First-principles data

With HSE03, we obtain for orthorhombic carborundum (SiC) [Iba2] a calculated band-gap energy of 1.33 eV. When SiC (2H, P63mc) is measured, the band gap is 3.33 eV.

With GGA-PBEsol, we obtain for monoclinic TaVNb₂Se₁₀ (tantalum vanadium niobium selenide) [Pm] a calculated band-gap energy of 0.00 eV.

With GGA-PBEsol, we obtain for a (110) film of SrTe (about 9 Å thick) a calculated band-gap energy of 1.65 eV.

Calculations on a sheet of AlNbAs2Br2 [Pm] (1 layer) with PBE+D3(BJ) yield a calculated band-gap energy of 0.48 eV.

With BLYP, we obtain for orthorhombic Ni₂CuSn intermetallic [Ama2] a calculated band-gap energy of 0.00 eV.

With revPBE+D3(BJ), we obtain for a sheet of β-GaS [P63/mmc] (1 layer) a calculated band-gap energy of 2.60 eV. Experiment gives GaS (2H hexagonal, P63/mmc) a band gap of 2.7 eV (few layers, 5 layers, spectroscopic imaging ellipsometry).

With HSE06@PBE, we obtain for LiNbO3-type zinc metagermanate a calculated band-gap energy of 3.50 eV.

Calculations on monoclinic TaPO₅ [C2/c] with GGA-PBEsol yield a calculated band-gap energy of 3.64 eV.

With PBEsol+D3, we obtain for a nanosheet of rhombohedral ordered GaTe₀.₅Se₀.₅ [R3m] (1-layer slab) a calculated band-gap energy of 1.37 eV. In the lab, GaTe0.5Se0.5 (alloy, monoclinic, C2/m) shows a band gap of 1.8 eV (nanostructure, photoluminescence).

With GGA-PBE, we obtain for a (112̄0) slab of rhombohedral GaAlO₃ (gallium aluminum oxide) [R3c] (9.9 Å thick film) a calculated band-gap energy of 2.13 eV. When GaAlO3 (alloy, R-3c) is measured, the band gap is 6.45 eV (film, XPS energy-loss onset).

With GGA-PBEsol, we obtain for a (0 0 1) slab of orthorhombic Fe₂CoPt intermetallic [Cmcm] (4.1 Å thick film) a calculated band-gap energy of 0.00 eV.

Calculations on the orthorhombic ordered Ge₀.₅Si₀.₅O₂ (1 0 0) surface [Cmmm] (12.1 Å thick film) with LDA yield a calculated band-gap energy of 2.64 eV.

With HSE06@PBE, we obtain for triclinic Ga₄AlP₂Sb₃ [P1] a calculated band-gap energy of 1.01 eV.

Calculations on trigonal sodium thiochromite (NaCrS₂) [P3̄m1] with HSE03 yield a calculated band-gap energy of 2.16 eV.

Calculations on a (1 0 0) slab of thorite (thorium(IV) silicate) (10.7 Å thick film) with HSE yield a calculated band-gap energy of 5.90 eV.

Calculations on tetragonal RbCd₂Hg₂As₃ (rubidium cadmium mercury arsenide) [P4̄m2] with GGA-PBE yield a calculated band-gap energy of 0.00 eV.

With r²SCAN, we obtain for a (101) film of Al2Cu (about 8 Å thick, with Rh for the outermost Cu) a calculated band-gap energy of 0.00 eV.

With r2SCAN+rVV10, we obtain for CdZn3S3Se [R3m] a calculated band-gap energy of 2.00 eV.

With GGA-PBE, we obtain for a nanosheet of monoclinic TaWS₂Se₂ [Pm] (2L) a calculated band-gap energy of 0.00 eV.

Calculations on monoclinic As₄P₃I₃ [Cm] with PBE+D4 (remark: doubtful: the gap is so narrow that the bands may be crossed or inverted) yield a calculated band-gap energy of 0.02 eV.

With non-SCC DFTB+LJ (tight binding), we obtain for a (1 1 0) slab of diamond (carbon) (3.8 Å slab, dangling bonds saturated with H) a calculated band-gap energy of 9.63 eV. When bulk C (diamond, Fd-3m) is measured, the band gap is 5.4 eV (0 K).

With GGA-PBEsol, we obtain for the quartz-type germanium(IV) oxide (0001) surface (11.4 Å thick film) a calculated band-gap energy of 3.52 eV. Experimentally, bulk GeO2 (hexagonal, quartz type, P3121) has a band gap of 6.6 eV.

Calculations on alpha-PbO2-type SnO2 [Pbcn] with GGA-PBEsol yield a calculated band-gap energy of 1.21 eV. In experiments on SnO2 (Pbcn), the band gap is 3.74 eV (film, optical transmission).

With SCAN, we obtain for rhombohedral gallium monotelluride (GaTe) [R3m] a calculated band-gap energy of 0.24 eV. When GaTe (layered, C2/m) is measured, the band gap is 1.66 eV (300 K).